* SnGeSi2O8 [P2/m, #10], Sb-on-Sn substitution (Sb_{Sn}), sublattice concentration 1/4: r2SCAN+SOC theoretical width of the largest electronic gap close to E_F 2.592 eV, theoretical energy separation between the highest filled and lowest empty states 0.000 eV
* scheelite-type ScVO4 [I41/a], As substituting for V, 1 in 8: B3LYP theoretical width of the largest electronic gap close to E_F 4.391 eV, theoretical energy separation between the highest filled and lowest empty states 4.391 eV [experiment: undoped ScVO4 (I41/amd): optical gap = 3.49 eV (77 K, lowest band of the luminescence excitation spectrum)]
* hexagonal perovskite BaNiO3: DD-r2SCANH theoretical width of the largest electronic gap close to E_F 3.586 eV, theoretical energy separation between the highest filled and lowest empty states 3.586 eV
* BaNiO2 [Cmcm], Ir substituting for Ni, 12.5% Ir: HSEsol (remark: doubtful: a hybrid seldom loses a moment, so this one has probably kept a false state from its start) theoretical width of the largest electronic gap close to E_F 1.334 eV, theoretical energy separation between the highest filled and lowest empty states 0.000 eV, net spin magnetic moment per cell 0.000 Bohr magnetons, largest single-site spin moment (m_max) 0.000 Bohr magnetons
* Al6As5Sb [R3, #146]: MS2 theoretical width of the largest electronic gap close to E_F 1.896 eV, theoretical energy separation between the highest filled and lowest empty states 1.896 eV
* scheelite-type CaMoO4, Ta-on-Mo substitution (Ta_{Mo}), sublattice concentration 1/8: HSE06 hybrid DFT (remark: doubtful: the run may have ended in a false, metastable or unconverged electronic or spin state) theoretical width of the largest electronic gap close to E_F 4.207 eV, theoretical energy separation between the highest filled and lowest empty states 0.000 eV, largest single-site spin moment (m_max) 0.162 Bohr magnetons [experiment: undoped CaMoO4 (tetragonal scheelite, I41/a): band gap = 4.5 eV (single crystal, optical absorption)]
* Hf4S5Te3 [Pm], neutral Hf vacancy (site 4 of 4), 24-atom cell: HSE06+D3(BJ) theoretical width of the largest electronic gap close to E_F 0.681 eV, theoretical energy separation between the highest filled and lowest empty states 0.681 eV
* monoclinic In2Ge2O7, Se-on-In substitution (Se_{In}), sublattice concentration 1/6: HSE06 hybrid DFT (remark: doubtful: a missing or small moment may come from starting with too little spin, or none) theoretical width of the largest electronic gap close to E_F 3.429 eV, theoretical energy separation between the highest filled and lowest empty states 0.000 eV [experiment: undoped In2Ge2O7 (C2/m): band gap = 4.43 eV]